Simulation summary

Formula; Symmetry; Case; experiment; Method; Result
ZrMnRh2; Fm-3m; no spin; -; r2SCAN meta-GGA; "density 9.70 g cm⁻³; cohesive energy Ec 4.91 eV/atom; density of states at the Fermi level 3.04 per eV per atom"
CsYMnSe3; Cmcm; -; -; r2SCAN meta-GGA; total magnetic moment per atom 0.00 μB/atom
Th3Pd2Ga9; Immm; -; -; r2SCAN meta-GGA; "density 9.38 g cm⁻³; energy above the convex hull of competing phases 52 meV/atom; cohesive energy Ec 4.32 eV/atom; density of states at the Fermi level 0.35 per eV per atom"
TaPt2; Cmcm; -; volume = 15.90 Å³/atom (diffraction); r2SCAN meta-GGA; mean atomic volume 16.1 A^3/atom
Y3SbSe6; Pm; -; -; r²SCAN+D4; mean atomic volume 29.4 A^3/atom
Sr2NiSbO6; I4/m; -; -; r²SCAN+U; mean atomic volume 12.2 A^3/atom
double perovskite Cs2NaInBr6; -; -; -; an optimally tuned hybrid with spin-orbit coupling; theoretical bandgap energy 4.62 eV
KAg2VS4; I-42m; -; -; r²SCAN+rVV10; total magnetic moment per atom 0.00 μB/atom
BaPbBr4; P321; -; -; r²SCAN+rVV10; total magnetic moment per atom 0.00 μB/atom
RbKO2; P-62m; -; -; r2SCAN meta-GGA; mean atomic volume 19.3 A^3/atom
orthorhombic Bi2Se3; Pnma; -; Bi2Se3 (tetradymite type, R-3m): band gap = 0.28 eV; HSE06 hybrid DFT; theoretical direct band gap 1.54 eV
CaPdZnP2; I-4m2; -; -; r2SCAN meta-GGA; mean atomic volume 17.1 A^3/atom
LaIr3B2; P6/mmm; -; -; r2SCAN meta-GGA; E_f -0.71 eV/atom
AgCuI2; P-4m2; -; -; r²SCAN+rVV10; "shear modulus 8 GPa; Young's modulus 21 GPa"
KCd4P3; Cmcm; -; KCd4P3 (R-3m): volume = 24.20 Å³/atom (200 K, diffraction); the learned potential PET-MAD, at its own relaxed structure and not DFT's; "volume after relaxation with a machine learning potential 25.71 A^3/atom; formation energy ΔEf with structures relaxed and evaluated by a machine-learned interatomic potential -0.272 eV/atom; energy relative to competing phases from a machine-learning potential at its own optimized geometries 39 meV/atom"
FePO4; Pnma; -; FePO4 (phase not stated): formation enthalpy = -2.165 eV/atom (298 K); r2SCAN meta-GGA; E_f -2.08 eV/atom
LiCa2Mg; Pm-3m; -; -; r2SCAN meta-GGA; E_f -0.04 eV/atom
LiBePO4; I-4; -; -; r2SCAN meta-GGA; ε_elec from r2SCAN 2.49
SrZn2; P6/mmm; -; -; r2SCAN meta-GGA; E_f -0.25 eV/atom
ZnCoO(PO4); C2/c; -; -; r²SCAN+U; E_f -1.90 eV/atom
SnGe2As3; C2/m; -; -; optB86b-vdW; "density 5.43 g cm⁻³; density of states at the Fermi level 0.01 per eV per atom"
VO2F; Pm; -; -; r²SCAN+U; E_f -2.43 eV/atom
SmMnB2; Pnma; -; -; r2SCAN meta-GGA; E_f -0.38 eV/atom
HfW2Be3; P6/mmm; -; -; DFT (PBE); theoretical bandgap energy 0.00 eV
ZrTi2Si2; I4/mmm; -; -; r2SCAN meta-GGA; "density 4.83 g cm⁻³; cohesive energy Ec 5.58 eV/atom; density of states at the Fermi level 0.62 per eV per atom"
NiGeP2; Immm; -; -; DFT (PBE); total magnetic moment per atom 0.00 μB/atom
VFeB2; Pmma; -; -; r2SCAN meta-GGA; total magnetic moment per atom 0.57 μB/atom
AgIr(SO4)2; C2/m; -; -; r2SCAN meta-GGA; E_f -1.08 eV/atom
TaOs; Pm-3m; -; -; DFT (PBE); mean atomic volume 16.2 A^3/atom
Cu3ScO4; R-3; -; -; r2SCAN meta-GGA; E_f -1.50 eV/atom
Ag3P11; Cm; -; -; HSE06 hybrid DFT; theoretical bandgap energy 1.44 eV
LuThMn2C2; P4222; -; -; DFT (PBE); E_f -0.17 eV/atom